Computed values

Q: What does r2SCAN give for orthorhombic bismuth sulfide chloride in Pnma?
A: The V/N is 27.1 A^3/atom.
Experimentally, it has a volume of 25.33 Å³/atom (diffraction).

Q: What does optB86b-vdW give for orthorhombic tungsten dibromide dioxide in Fmm2?
A: The V/N is 22.5 A^3/atom.

Q: What does r2SCAN give for orthorhombic intermetallic La2Ni2Zn in Immm?
A: The V/N is 20.3 A^3/atom.

Task: estimate the r2SCAN result for orthorhombic cesium copper chloride CsCu2Cl3 in Cmcm.
Answer: V/N 26.4 A^3/atom
Measurements on CsCu2Cl3 (Cmcm) find a volume of 26.35 Å³/atom (diffraction).